{"compound": "CuAl2-type iron digermanide", "system": "[110]–[001] shear strain: +4.5%", "method": "BEEF-vdW", "average DOS within approximately ±0.2 eV of the Fermi level [states/eV per atom]": 0.458, "spin polarisation near the Fermi level [%]": -19.20, "largest local spin magnetic moment μ_spin [μB]": 1.277, "experiment": "unstrained FeGe2 (tetragonal Al2Cu type, I4/mcm): ordered moment = 1.2 μB (for Fe)"}
{"compound": "TaWCo6", "space_group": "Pmm2, orthorhombic", "method": "DFT (r2SCAN)", "average DOS within approximately ±0.2 eV of the Fermi level [states/eV per atom]": 0.736, "spin polarisation near the Fermi level [%]": -30.65, "largest local spin magnetic moment μ_spin [μB]": 1.096}
{"compound": "CrCo2Ge", "space_group": "Fm-3m, cubic", "method": "DFT (LDA)", "average DOS within approximately ±0.2 eV of the Fermi level [states/eV per atom]": 0.731, "mean Fermi velocity ⟨v_F⟩ [10⁵ m/s]": 1.694, "spin polarisation near the Fermi level [%]": 76.77, "largest local spin magnetic moment μ_spin [μB]": 1.903, "magnetocrystalline anisotropy energy (positive for an easy axis) [meV/atom]": 0.000, "magneto-crystalline anisotropy energy (MAE) per volume (positive values favour an easy axis) [MJ/m³]": 0.000}
{"compound": "Ru2PtNiAl4", "space_group": "P4mm", "method": "hybrid DFT (HSE06)", "average DOS within approximately ±0.2 eV of the Fermi level [states/eV per atom]": 0.237}
{"compound": "PbZn4Te5", "space_group": "R-3m, rhombohedral", "system": "under an applied pressure of 2 GPa", "method": "DFT (r2SCAN)", "remark": "doubtful", "average DOS within approximately ±0.2 eV of the Fermi level [states/eV per atom]": 0.229}
{"compound": "PtPd5As", "space_group": "P4/mmm, tetragonal", "system": "(001) in-plane biaxial strain of +1.5%", "method": "hybrid DFT (HSE06)", "average DOS within approximately ±0.2 eV of the Fermi level [states/eV per atom]": 0.369}
{"compound": "Hf2Cu2PbSiAs2", "space_group": "P-4m2", "system": "on the lattice of Hf2Cu2GeSiAs2", "method": "DFT (r2SCAN)", "average DOS within approximately ±0.2 eV of the Fermi level [states/eV per atom]": 0.135, "Hill-averaged shear modulus G_H [GPa]": 84.86, "isotropic Young's modulus in the Voigt–Reuss–Hill (VRH) scheme [GPa]": 217.8, "elastic constant C11 [GPa]": 300.4, "elastic constant C12 [GPa]": 138.8, "elastic constant C13 [GPa]": 109.9}
{"compound": "MnFe3PtNi", "space_group": "Pmm2, orthorhombic", "system": "under an applied pressure of 7.5 GPa", "method": "DFT (r2SCAN)", "average DOS within approximately ±0.2 eV of the Fermi level [states/eV per atom]": 0.440, "spin polarisation near the Fermi level [%]": -35.28, "largest local spin magnetic moment μ_spin [μB]": 3.556}